Simulation summary

Crystal	Space group	Case	Method	Result	expt.
VF$_{3}$	Pm$\bar{3}$m	ferromagnetic alignment	HSE06 hybrid DFT	maximum atom-resolved spin moment 1.538 μB	-
Nb$_{2}$RuIrO$_{8}$	Imm2	biaxially strained by +1.5% in the (001) plane	r2SCAN meta-GGA	maximum atom-resolved spin moment 0.727 μB; half-trace of the in-plane stress tensor (compression negative) 5.687 GPa	-
Co$_{2}$Pt	C2/m	90° spin spiral	DFT-LDA	maximum atom-resolved spin moment 1.375 μB; E − E(parallel-spin start) 213.8 meV per Co atom	-
LiNbO3-type TiMnO$_{3}$	-	at 5 gigapascals	LDA+U	maximum atom-resolved spin moment 4.544 μB	TiMnO3 (R3c) at ambient pressure: ordered moment 3.9 μB (for Mn, at 2 K, by neutron diffraction)
RbCrS2O8	P-3	-	HSE06 hybrid DFT	maximum atom-resolved spin moment 2.855 μB	-
Ca2RhAlO6	C2/m	-	HSEsol	maximum atom-resolved spin moment 1.149 μB	-
CrSnO$_{2}$	P6$_{3}$/mmc	up-up-down-down spin configuration	r2SCAN meta-GGA	maximum atom-resolved spin moment 2.756 μB; ΔE relative to the FM-initialised state 1.347 meV per Cr atom	-
CdLa$_{2}$MnO$_{6}$	R$\bar{3}$	-	HSE06 hybrid DFT	maximum atom-resolved spin moment 2.756 μB	-
W$_{2}$CrTe$_{4}$Se$_{2}$	P3m1	ferromagnetic (10$\bar{1}$0) planes stacked antiferromagnetically	HSE06 hybrid DFT	maximum atom-resolved spin moment 2.961 μB	-
KFeO$_{6}$I	P312	at 5 gigapascals	PBEsol+U	maximum atom-resolved spin moment 3.502 μB	-
UAsSe	I4/mmm	-	N12-SX	maximum atom-resolved spin moment 2.084 μB	UAsSe (ZrSiS type, P4/nmm): ordered moment 1.5 μB (for U)
CrVF$_{6}$	R$\bar{3}$	-	B3PW91	maximum atom-resolved spin moment 2.860 μB	-
C$_{2}$H$_{8}$CoN$_{2}$O$_{4}$Te$_{2}$	P2$_{1}$/c	at 8 gigapascals	r2SCAN+rVV10	maximum atom-resolved spin moment 2.542 μB	-
Na3CrBr6	P-31c	-	PBE0	maximum atom-resolved spin moment 3.061 μB	-
Tl4MnSnF12	R-3m	-	HSE06 hybrid DFT	maximum atom-resolved spin moment 2.881 μB	-
O	P41212	at 4 GPa	HSE06+D3(BJ)	maximum atom-resolved spin moment 0.837 μB	-